Simulation summary

[rev-vdW-DF2] ordered MoS1.25Se0.75 in P3m1, biaxial ε∥ = +1%, (0001) plane: atomic volume = 19.1 Å³ per atom
[RPBE] TaC (tantalum(IV) carbide) in P3m1: DOS near EF (about ±0.4 eV) = 0.394 states/eV per atom
[WC] HgZn2SeTe2 in P3m1: atomic volume = 28.9 Å³ per atom
[HSE06] HfCdZnGeO6 in R3, biaxial ε∥ = +2.25%, (0001) plane: calculated lowest direct band-gap energy E_dir = 3.780 eV
[SevenNet-0 (machine-learned potential)] CdZn3O4 in P-43m: modulus of rigidity (Hill average) = 31.52 GPa, isotropic Young's modulus in the Voigt–Reuss–Hill (VRH) scheme = 87.01 GPa, elastic modulus C11 = 141.3 GPa, elastic modulus C12 = 111.1 GPa, elastic modulus C44 = 51.35 GPa
[LDA] TiO2 (titanium(IV) oxide) in P4_2/nmc, pressure: 8 GPa (remark: without LO-TO splitting): highest optical phonon frequency at Γ = 746 1/cm; vs experiment: TiO2 (rutile, P42/mnm) at ambient pressure: highest zone-centre phonon 826 cm⁻¹ (single crystal, B2g mode)
[PBE] ordered GaP0.5As0.5 in R3m, R3m site ordering, fraction of unlike pairs = 38%: ρ_calc = 4.567 g/cm3, average nearest-neighbor distance = 2.414 Å, lattice constant a = 3.992 Å, lattice parameter c = 77.56 Å
[PET-OMAD-S (machine-learned potential)] Ge3Si in R3m, -3% biaxial strain in the (10-10) plane, other dimensions held: strain energy = 22.55 meV atom⁻¹, mean in-plane stress (negative in compression) = -5.885 GPa
[PBE] Al2Cu4Ni in R3m, biaxial ε∥ = +0.75%, (0001) plane: DOS near EF (about ±0.2 eV) = 0.391 states/eV per atom, strain energy = 0.919 meV atom⁻¹, mean in-plane stress (negative in compression) = 1.646 GPa
[PBEsol] In3Ag in I4/mmm, biaxial ε∥ = -1%, (001) plane: lattice constant a = 4.455 Å, lattice parameter c = 8.912 Å, ρ_calc = 8.493 g/cm3, average nearest-neighbor distance = 3.150 Å, shortest center-to-vertex distance in the Ag coordination polyhedron = 3.150 Å, longest Ag–X distance (X = first-shell neighbor) = 3.150 Å
[PBEsol] Cu2ZnO4 in I41/amd (remark: without LO-TO splitting): highest optical phonon frequency at Γ = 678 1/cm
[SevenNet-l3i5 (machine-learned potential)] Pt3NiTi2Si2 in Pm (remark: without LO-TO splitting): highest optical phonon frequency at Γ = 355 1/cm
[r²SCAN] Co2SrAs2 in I4/mmm, shear strain of +4.5% between the [001] and [110] directions: DOS near EF (about ±0.2 eV) = 0.555 states/eV per atom, spin polarization ratio near the Fermi energy = 21.79 %, maximum local spin moment = 0.626 μB
[PBEsol] ScGaAl6N8 in Pm (remark: doubtful): directionally averaged hole effective mass (harmonic mean) = 3.617 m₀
[PBE0] Nb4Li2O11 in C2/m: calculated lowest direct band-gap energy E_dir = 4.976 eV
[PET-OMat-S (machine-learned potential)] AlGaInN3 in P3m1: ΔHf = -0.56 eV/atom
[PBEsol+D3(BJ)] zinc blende gallium monophosphide, shear strain of +3% between the [110] and [001] directions (remark: without LO-TO splitting): highest optical phonon frequency at Γ = 380 1/cm; vs experiment: unstrained GaP (F-43m): highest zone-centre phonon 364.2 cm⁻¹ (far-infrared ellipsometry)
[BLYP+D3] InGaAs2 in P3m1: ΔHf = -0.37 eV/atom
[PET-OMat-S (machine-learned potential)] alpha-manganese monotelluride, biaxial ε∥ = -1%, (0001) plane (remark: doubtful: it relaxed to a cell whose proportions differ from the given one's by over 8%): strain energy = 0.990 meV atom⁻¹, mean in-plane stress (negative in compression) = -0.530 GPa
[PBE] Ga2AlN3 in P-3m1, fixed AlSc2N3 cell: Debye temperature from elastic constants = 536.0 K
[PBEsol] AlIn2SbAs2 in I-4m2: calculated electronic band gap = 0.00 eV
[LAK] Ga2InB2P5 in I-4m2: calculated lowest direct band-gap energy E_dir = 1.112 eV
[PW91] rock salt sodium iodide, biaxial ε∥ = +1.6%, (110) plane: atomic volume = 35.4 Å³ per atom; vs experiment: unstrained NaI (Fm-3m): volume 33.90 Å³/atom (diffraction)
[PBE] BiHfCl, 2D slab, biaxially strained in plane by +3% (remark: without LO-TO splitting): highest optical phonon frequency at Γ = 266 1/cm